Rb2SnCl6 (Fm-3m): theory against experiment

Lattice constant a: calculated: DFT-LDA 9.747 Å | experiment: 10.12 Å (K2PtCl6 type (J11))
Volume: calculated: DFT-LDA 25.73 Å³/atom; r2SCAN+rVV10 27.91 Å³/atom; MACE-MPA-0+D3(BJ) (machine-learned potential) 28.69 Å³/atom | experiment: 28.94 Å³/atom (diffraction)
Formation energy: calculated: r2SCAN+rVV10 -1.834 eV/atom; DFT-LDA -1.714 eV/atom; MACE-MPA-0+D3(BJ) (machine-learned potential) -1.756 eV/atom | experiment: -1529 kJ/mol, or -1.761 eV/atom (formation enthalpy, powder, 298 K, solution calorimetry)
Band gap: calculated: HSE 3.79 eV; r²SCAN 2.89 eV; DFT-LDA 2.15 eV; AM05 2.35 eV; GW (G₀W₀@r2SCAN) 5.37 eV; r2SCAN+rVV10 2.92 eV; HSE06@PBE 3.71 eV | experiment: 4.42 eV (optical gap, powder, diffuse reflectance)
Highest zone-center phonon (calculated without LO-TO splitting): calculated: r2SCAN+rVV10 315 cm⁻¹ | experiment: 318 cm⁻¹ (at room temperature, by Raman spectroscopy, on small crystals); 318.2 cm⁻¹ (single crystal, 295 K, Raman)